Calculated properties

HSE03 gives MgHf2B6 (P6/mmm) a theoretical E_gap of 0.00 eV.

PBEsol predicts that ordered Sn0.25Si0.75O2 (C2, monoclinic) (biaxially strained by +3% in the (001) plane) (remark: doubtful: the cell's symmetry or starting geometry may have kept it from a lower structure) has a harmonic average of the effective mass of holes over crystal directions of 2.730 m0 and an energy relative to the unstrained structure of 1.617 meV per atom.

PBEsol predicts that scandium disilicide (Fm-3m, cubic) has a cell volume per atom of 19.4 Å^3/atom. Experiment gives ScSi2 (P6/mmm) a volume of 14.97 Å³/atom (diffraction).

PBEsol predicts that ordered Ga0.8Al0.2As (I-4, tetragonal) (biaxially strained by +1.5% in the (001) plane) has a CBM effective mass of 0.03 m0.

HSE06+D3 predicts that Hf2Zr2Se7Te (Pm, monoclinic) (uniaxial strain ε = +0.75% along [100]) has a theoretical E_gap of 0.44 eV.

PBEsol+D3 predicts that InAl5P2Sb4 (Cm, monoclinic) has a harmonic average of the effective mass of holes over crystal directions of 0.169 m0.

PBEsol gives SrNiBr6 (R-3) (remark: doubtful) a harmonic average of the effective mass of holes over crystal directions of 1.834 m0.

PET-OMat-S (machine-learned potential) gives indium monosulfide (I4/mmm, tetragonal) (under an applied pressure of 0.5 GPa) a cell volume per atom of 22.7 Å^3/atom. In the lab, InS (Pnnm) at ambient pressure shows a volume of 23.29 Å³/atom (diffraction).

optB88-vdW predicts that Cu4ZnCdO8 (F-43m, cubic) has a total magnetic moment per atom of 0.00 Bohr magnetons per atom.

PBEsol predicts that In4Al3P4Sb3 (R3m) has a cell volume per atom of 26.9 Å^3/atom.

DD-RSH-CAM gives Mg4Zn4S7Se (P3m1, trigonal) (biaxially strained by +3% in the (10-10) plane) a theoretical E_gap of 3.34 eV.

LAK gives TiIn2AlO6 (R3, rhombohedral) (biaxially strained by -2% in the (0001) plane) a mean density of states in a window of roughly ±0.2 eV centred on E_F of 0.462 states/eV per atom, an electron spin polarization in an energy window around E_F of 96.62 % and a largest atomic spin magnetic moment of 0.846 μB.

MACE-MPA-0 (machine-learned potential) gives CuNb2Sb3 (P-4m2, tetragonal) an elastic modulus C11 of 146.7 GPa, an elastic modulus C12 of 160.7 GPa, an elastic modulus C13 of 90.64 GPa, an elastic modulus C33 of 221.1 GPa and an elastic modulus C44 of 73.13 GPa.

r²SCAN predicts that M-fergusonite lutetium niobate has a cell volume per atom of 11.9 Å^3/atom.

PET-OMat-S (machine-learned potential) gives zirconium monosilicide (Cmmm, orthorhombic) a cell volume per atom of 18.2 Å^3/atom. In experiments on ZrSi (Cmcm), the volume is 17.49 Å³/atom (diffraction).

LDA gives WMn2Zn (P4/mmm, tetragonal) a cell volume per atom of 12.2 Å^3/atom.

B1WC gives CdHgZn4O6 (P3m1) a theoretical minimum direct band gap of 0.291 eV.

r²SCAN gives PtRuNiSi3 (Pm, monoclinic) a mean density of states in a window of roughly ±0.4 eV centred on E_F of 0.270 states/eV per atom.

optB88-vdW predicts that Hf3ZrO8 (P-4m2) (-3% biaxial strain in the (110) plane) has an energy relative to the unstrained structure of 29.78 meV per atom and a mean in-plane stress (negative in compression) of -15.04 GPa.

r²SCAN+D3(BJ)-ATM gives CsRbNaAs (P6_3mc, hexagonal) (under an applied pressure of 1 GPa) (remark: doubtful) a harmonic average of the effective mass of holes over crystal directions of 3.376 m0.

PET-MAD-S 1.6 (machine-learned potential) gives Sr4In2Au6Sn3Ge5 (Fmm2, orthorhombic) a cell volume per atom of 23.6 Å^3/atom.

vdW-DF3-opt2 predicts that gray arsenic (R-3m, rhombohedral) (uniaxial strain ε = +1% along [1-100]) has a cell volume per atom of 22.2 Å^3/atom. In the lab, unstrained As (R-3m) shows a volume of 21.33 Å³/atom (78 K, diffraction).

PET-MAD-S 1.6 (machine-learned potential) predicts that vanadium aluminum carbide MAX phase (P6_3/mmc, hexagonal) (biaxially strained by -2.4% in the (11-20) plane) has an energy relative to the unstrained structure of 16.87 meV per atom and a mean in-plane stress (negative in compression) of -9.907 GPa.

MN15-L predicts that ScNiGa (P-62m, hexagonal) (remark: doubtful) has a mean density of states in a window of roughly ±0.2 eV centred on E_F of 0.669 states/eV per atom.

r²SCAN gives chalcopyrite silver aluminum diselenide (uniaxial strain ε = +1% along [001]) an optical transition energy (median) of 5.841 eV, an energy relative to the unstrained structure of 0.215 meV per atom and an applied uniaxial stress (σ > 0 for tension) of 0.291 GPa.

r²SCAN predicts that thortveitite-type In2Ge2O7 (C2/m) (+1.5% shear strain between [001] and [010]) has a theoretical E_gap of 2.68 eV. In experiments on unstrained In2Ge2O7 (C2/m), the band gap is 4.43 eV.

AM05 predicts that MgCd3S2Se2 (R3m, rhombohedral) has a theoretical E_gap of 0.87 eV.

r²SCAN gives YRuAu (Imma) a density of 11.22 g/cm^3, an average nearest-neighbor distance of 2.813 angstrom, a cell length a of 5.206 angstrom and a c lattice constant of 7.915 angstrom.

PBEsol predicts that MgAgAlTe3 (Cm, monoclinic) has a CBM effective mass of 0.14 m0.

r²SCAN gives V6MnCo (Cmmm, orthorhombic) (biaxially strained by +0.75% in the (010) plane) a distance from Co to its farthest first-shell neighbor of 2.543 angstrom and a (010) out-of-plane strain of -0.474 %.

r²SCAN gives Ru2RhNi2Ga5 (R-3m, rhombohedral) (uniaxial [0001] strain of +1%, laterally clamped) an average nearest-neighbor distance of 2.528 angstrom, a distance from gallium to the closest atom in its first coordination shell of 2.500 angstrom and a distance from Ga to its farthest first-shell neighbor of 3.004 angstrom.

r²SCAN gives HgCd2S2Te (P3m1, trigonal) (lattice fixed to that of HgZn2S2Te) an average nearest-neighbor distance of 2.477 angstrom and a ⟨d_NN⟩ (Cd site, 4-fold coordination) of 2.501 angstrom.